Computed values

At the PBEsol level, a 2D slab of Sb2Te3 shows a CBM depth below vacuum of 4.14 eV.
At the r²SCAN level, ordered In0.25Ga0.5Al0.25Sb [Cm, No. 8] shows a mean bond length between the Sb site and its 4 nearest neighbours of 2.709 Å.
At the PBE level, Co2PtO4 [Imma, No. 74] (remark: not the ground state) shows a formation enthalpy of -0.59 eV per atom.
According to PBEsol, Cd2HfSnO6 [I4mm, No. 107] (at 6 GPa) has a mean atomic volume of 13.0 A^3/atom.
According to MACE-MPA-0 (machine-learned potential), MnGe3S2Se2 [Imm2, No. 44] (under biaxial strain of -3% in the (001) plane) has a ΔE vs. the undeformed cell of 19.84 meV/atom and an average of the two in-plane principal stresses (tension taken as positive) of -5.181 GPa.
According to PBEsol, a sheet of GeSe has a valence band maximum below the vacuum level of 4.60 eV.
At the PBEsol level, ordered ScTa0.5Nb0.5O4 [P2, No. 3] (-1.2% strain applied along the [100] axis) shows a distance from Ta to its farthest first-shell neighbor of 2.126 Å and a mean transverse strain ε_trans of 0.503 %.
According to HSE06+D3(BJ), LaCuOTe [P4/nmm, No. 129] has a calculated direct band gap of 2.171 eV. In experiments on it, the band gap is 2.31 eV (293 K, optical absorption edge).
According to PBEsol, ordered Ru3Ge0.5Sn0.5 [R-3m, No. 166] has a ρ_calc of 11.50 g/cm^3, a ⟨dNN⟩ of 2.527 Å, a length of lattice vector a of 4.294 Å, a lattice parameter c of 21.64 Å and a mean bond length between the Sn site and its 8 nearest neighbours of 2.788 Å.
At the PBEsol level, LuCrO3 [Pnma] (remark: not the ground state) shows a largest single-site spin moment (m_max) of 2.312 μB. Experiment gives it an ordered moment of 2.76 μB (orthorhombic perovskite (GdFeO3 type), for Cr, 1.5 K, neutron powder diffraction).
At the LDA level, TaWS2Se2 [P3m1, No. 156] (under biaxial strain of +3% in the (0001) plane) shows a mean density of states in a window of roughly ±0.2 eV centred on EF of 0.441 states/eV per atom.
According to GLLB-SC, Al5InSb6 [P31m, No. 157] (under biaxial strain of -1% in the (0001) plane) has a calculated direct band gap of 1.799 eV.